Simulation summary

formula; space group; theory; remark; result; expt.
InAlBAs3; Pmn21; GGA-PBEsol; doubtful: the gap is so narrow that the bands may be inverted; directional harmonic mean hole mass ⟨1/m_h*⟩⁻¹ 0.130 m_e; -
In2Al3P4As; Imm2; GGA-PBEsol; -; "directional harmonic mean hole mass ⟨1/m_h*⟩⁻¹ 0.390 m_e; polycrystalline shear modulus in the Voigt-Reuss-Hill approximation 38.57 GPa; aggregate Young's modulus Y (VRH) 98.90 GPa; isotropic Poisson ratio (VRH) 0.282; theoretical Vickers hardness (H_v, empirical model) 5.824 GPa; longitudinal acoustic velocity (polycrystalline average) 5.841 km/s"; -
Ca2GeO6Ti; Fm-3m; r²SCAN; doubtful; directional harmonic mean hole mass ⟨1/m_h*⟩⁻¹ 1.086 m_e; -
CdLiP; P63mc; GGA-PBEsol; -; "directional harmonic mean hole mass ⟨1/m_h*⟩⁻¹ 0.133 m_e; polycrystalline shear modulus in the Voigt-Reuss-Hill approximation 31.30 GPa; aggregate Young's modulus Y (VRH) 79.60 GPa; elastic constant C11 112.3 GPa; elastic constant C12 46.75 GPa"; -
La2O6SrTi; R-3; GGA-PBEsol; -; "directional harmonic mean hole mass ⟨1/m_h*⟩⁻¹ 1.535 m_e; polycrystalline shear modulus in the Voigt-Reuss-Hill approximation 47.88 GPa; aggregate Young's modulus Y (VRH) 124.6 GPa; elastic constant C11 220.1 GPa; elastic constant C12 93.66 GPa"; -
AsSb3STe5; R3m; SCAN+rVV10; -; directional harmonic mean hole mass ⟨1/m_h*⟩⁻¹ 0.099 m_e; -
C3Si2Ti; I-4m2; r²SCAN; -; directional harmonic mean hole mass ⟨1/m_h*⟩⁻¹ 0.699 m_e; -
BiCd2Li4Mg2Sb3; Fmm2; GGA-PBEsol; -; "directional harmonic mean hole mass ⟨1/m_h*⟩⁻¹ 0.124 m_e; polycrystalline shear modulus in the Voigt-Reuss-Hill approximation 24.08 GPa; aggregate Young's modulus Y (VRH) 60.00 GPa; highest Γ-point phonon frequency of the simulation cell 315.2 cm⁻¹; energy of mixing ΔE_mix (reference states: Li2MgCdBi2 and Li2MgCdSb2, both in space group P-4m2) 1.576 meV atom⁻¹; isotropic Poisson ratio (VRH) 0.246"; -
ordered LiIn0.5Ga0.5Te2; I-4; r²SCAN; -; directional harmonic mean hole mass ⟨1/m_h*⟩⁻¹ 0.413 m_e; -
Mg4ZnS5; I-4m2; r2SCAN+rVV10; -; directional harmonic mean hole mass ⟨1/m_h*⟩⁻¹ 0.817 m_e; -
O2S3Sb2Sr2; C2/m; PBEsol+D3; -; directional harmonic mean hole mass ⟨1/m_h*⟩⁻¹ 0.422 m_e; -
ordered SbAsTe0.5Se2.5; Cm; r2SCAN+D3(BJ); -; "directional harmonic mean hole mass ⟨1/m_h*⟩⁻¹ 0.253 m_e; highest Γ-point phonon frequency of the simulation cell 241.5 cm⁻¹; energy of mixing ΔE_mix (reference states: SbAsTe3 and SbAsSe3, both in space group C2/m) 9.364 meV atom⁻¹"; -
Te4Sb3AsI4; Cm; HSE06+D3(BJ); -; "directional harmonic mean hole mass ⟨1/m_h*⟩⁻¹ 0.405 m_e; highest Γ-point phonon frequency of the simulation cell 205.3 cm⁻¹; energy of mixing ΔE_mix (reference states: TeAsI and TeSbI, both in space group P21/m) 3.095 meV atom⁻¹"; -
BeCdMgSe4Zn; I-4; GGA-PBEsol; -; "directional harmonic mean hole mass ⟨1/m_h*⟩⁻¹ 0.423 m_e; polycrystalline shear modulus in the Voigt-Reuss-Hill approximation 24.23 GPa; aggregate Young's modulus Y (VRH) 64.03 GPa; elastic constant C11 82.61 GPa; elastic constant C12 49.85 GPa"; -
MgSe4Tl2; P-42m; r2SCAN-L; -; directional harmonic mean hole mass ⟨1/m_h*⟩⁻¹ 0.222 m_e; -
At3Ca5P3Sr; Cm; GGA-PBEsol; -; "directional harmonic mean hole mass ⟨1/m_h*⟩⁻¹ 0.514 m_e; polycrystalline shear modulus in the Voigt-Reuss-Hill approximation 21.45 GPa; aggregate Young's modulus Y (VRH) 53.41 GPa; highest Γ-point phonon frequency of the simulation cell 265.2 cm⁻¹; energy of mixing ΔE_mix (reference states: Sr2PAt and Ca2PAt, both in space group R-3m) 3.776 meV atom⁻¹; isotropic Poisson ratio (VRH) 0.245"; -
Ga2HfMgO6; R3; r2SCAN+D3(BJ); doubtful; directional harmonic mean hole mass ⟨1/m_h*⟩⁻¹ 2.326 m_e; -
Ga4Al3P4As3; R3m; TASK; -; directional harmonic mean hole mass ⟨1/m_h*⟩⁻¹ 0.301 m_e; -
AgCaSb; P63mc; MGGAC; -; directional harmonic mean hole mass ⟨1/m_h*⟩⁻¹ 0.201 m_e; AgCaSb (Pnma): hole mass = 0.5 m_e (polycrystal, 323 K, Seebeck and Hall data)
O4ScV; Cmcm; GGA-PBEsol; doubtful; directional harmonic mean hole mass ⟨1/m_h*⟩⁻¹ 1.965 m_e; -
BiIrZr; F-43m; r²SCAN; -; directional harmonic mean hole mass ⟨1/m_h*⟩⁻¹ 0.178 m_e; -
BaHN; Pnma; GGA-PBEsol; doubtful; directional harmonic mean hole mass ⟨1/m_h*⟩⁻¹ 0.748 m_e; -
ordered CdS0.5Se0.25Te0.25; I-42m; PBEsol+D3(BJ); -; directional harmonic mean hole mass ⟨1/m_h*⟩⁻¹ 0.176 m_e; -
Na2InAlSeS3; P1; r²SCAN; doubtful; directional harmonic mean hole mass ⟨1/m_h*⟩⁻¹ 0.778 m_e; -